First-principles data

Formula, Space group, Theory, Mean atomic volume of the structure optimised with a machine-learned potential and not with DFT [Å^3/atom], MLFF formation energy E_form of the MLFF-optimised structure without DFT re-optimisation [eV atom⁻¹], "MLP-predicted formation energy with respect to competing phases for a structure relaxed by the MLP only, without DFT [meV/atom]", experimental value
Hf2W3Tc2Zn, P4/mmm, "a learned potential, on a structure that the potential relaxed and DFT didn't", 16.43, -0.182, 75, -
SnIn4KSb3, P-43m, "a learned potential, on a structure that the potential relaxed and DFT didn't", 33.29, -0.108, 129, -
BeSi2B10C2, C2, "a learned potential, on a structure that the potential relaxed and DFT didn't", 8.53, -0.005, 176, -
ZrCo2Ge, P63/mmc, "a learned potential, on a structure that the potential relaxed and DFT didn't", 14.08, -0.458, 106, -
SrGe2As2, R-3m, "a learned potential, on a structure that the potential relaxed and DFT didn't", 23.50, -0.459, 110, -
FeNa3F6, R-3m, "a learned potential, on a structure that the potential relaxed and DFT didn't", 12.88, -2.823, 77, FeNa3F6 (P21): volume 12.60 Å³/atom (diffraction)
W4TiSiB2, I4/mcm, "a learned potential, on a structure that the potential relaxed and DFT didn't", 12.41, -0.439, 11, -
AlBeBC4, Pnma, "a learned potential, on a structure that the potential relaxed and DFT didn't", 9.22, 0.333, 508, -
Li11AsCl8, P1, "a learned potential, on a structure that the potential relaxed and DFT didn't", 18.74, -1.800, 73, -
Sc2FeCo4AlB2, P4/mbm, "a learned potential, on a structure that the potential relaxed and DFT didn't", 11.17, -0.527, 16, -
Be8Ni4Li, I4/mmm, "a learned potential, on a structure that the potential relaxed and DFT didn't", 9.24, -0.185, 135, -
RuO3, R-3c, "a learned potential, on a structure that the potential relaxed and DFT didn't", 10.40, -0.613, 212, -
BaC2, Cmcm, "a learned potential, on a structure that the potential relaxed and DFT didn't", 18.74, -0.084, 68, BaC2 (I4/mmm): formation enthalpy -17.7 kcal/mol (298 K)
Al3Rh4LaSi, P4mm, "a learned potential, on a structure that the potential relaxed and DFT didn't", 15.74, -1.031, 49, -
AlAu6Si, C2/m, "a learned potential, on a structure that the potential relaxed and DFT didn't", 16.92, -0.059, 68, -
AgSi3As5, C2/m, "a learned potential, on a structure that the potential relaxed and DFT didn't", 22.65, 0.039, 122, -
W3AlNa2K2O12, Fmmm, "a learned potential, on a structure that the potential relaxed and DFT didn't", 11.41, -2.381, 81, -
Ga2La3P2, P4/nmm, "a learned potential, on a structure that the potential relaxed and DFT didn't", 25.56, -1.273, 69, -
ZnBaSbTe4, P-1, "a learned potential, on a structure that the potential relaxed and DFT didn't", 34.59, -0.675, 149, -
Mn4Mo2TaB4, I4/mmm, "a learned potential, on a structure that the potential relaxed and DFT didn't", 10.42, -0.312, 141, -
Al2Te3, P-1, "a learned potential, on a structure that the potential relaxed and DFT didn't", 31.11, -0.512, 55, "Al2Te3 (phase not stated): formation enthalpy -319 kJ/mol, or -0.6612 eV/atom"
Ru2ScSmSi2, P21/m, "a learned potential, on a structure that the potential relaxed and DFT didn't", 16.93, -0.805, 64, -
TiTe, I41md, "a learned potential, on a structure that the potential relaxed and DFT didn't", 21.00, -0.730, 64, TiTe (P63/mmc): volume 20.34 Å³/atom (diffraction)
Zn3As2, Pmma, "a learned potential, on a structure that the potential relaxed and DFT didn't", 20.39, -0.158, 62, "Zn3As2 (Pn-3m): volume 19.61 Å³/atom (diffraction); Zn3As2 (phase not stated): formation enthalpy -133.89 kJ/mol (single crystal, 298.15 K)"